Crystal & Symmetry & Method & Remark & Result & experiment \\
\hline
BaCaCdSe3 & Cmcm & DFT-HSE06 & - & computed lowest direct bandgap 2.72 eV; computed band gap in the presence of spin-orbit coupling 2.60 eV; ρ 4.98 g/cc; E_compound − E_competing phases 47 meV/atom & - \\
BaGa2I6 & R3 & HSE06+D3 & - & computed lowest direct bandgap 3.51 eV; computed band gap in the presence of spin-orbit coupling 3.31 eV; ρ 4.65 g/cc; E_compound − E_competing phases 22 meV/atom & - \\
K2BeSnTe4 & I-42m & DFT-HSE06 & - & computed lowest direct bandgap 1.68 eV; computed band gap in the presence of spin-orbit coupling 1.25 eV & - \\
Ga2AlN3 & Cmc21 & DFT-HSE06 & - & computed lowest direct bandgap 4.00 eV; computed band gap in the presence of spin-orbit coupling 4.00 eV & Ga2AlN3 (alloy, P63mc): band gap = 4.09 eV (film, photoluminescence peak) \\
Ag3Cu3P2S8 & P1 & DFT-HSE06 & - & computed lowest direct bandgap 2.50 eV & Ag1.5Cu1.5PS4 (alloy, Pmn21): band gap = 2.37 eV (diffuse reflectance) \\
TbGeO3Cl & C2/m & DFT-HSE06 & 4f levels left out & computed lowest direct bandgap 6.01 eV & - \\
Ga2GeSe & I-42d & DFT-HSE06 & - & computed lowest direct bandgap 1.20 eV; computed band gap in the presence of spin-orbit coupling 1.09 eV & - \\
hexagonal Mg3BN3 & - & r²SCAN0 & - & computed lowest direct bandgap 3.56 eV; ρ 2.44 g/cc; E_compound − E_competing phases 25 meV/atom & density = 2.4 g/cm³ (hexagonal, Mg3BN3(I), low-pressure phase, calculated from lattice parameters) \\
ErSbO4 & P-1 & DFT-HSE06 & 4f levels left out & computed lowest direct bandgap 4.38 eV & - \\
Ba2CdGe2O7 & P-421m & DFT-HSE06 & - & computed lowest direct bandgap 4.77 eV & - \\
baddeleyite (ZrO2) & - & PBE0 & - & computed lowest direct bandgap 6.09 eV; ρ 5.83 g/cc; E_compound − E_competing phases -355 meV/atom & smallest direct gap = 5.3 eV (monoclinic, electron energy loss spectroscopy), density = 5.89 g/cm³ (baddeleyite) \\
KSbTeO6 & Imma & DFT-HSE06 & - & computed lowest direct bandgap 3.32 eV; computed band gap in the presence of spin-orbit coupling 2.99 eV; ρ 4.91 g/cc; E_compound − E_competing phases 11 meV/atom & - \\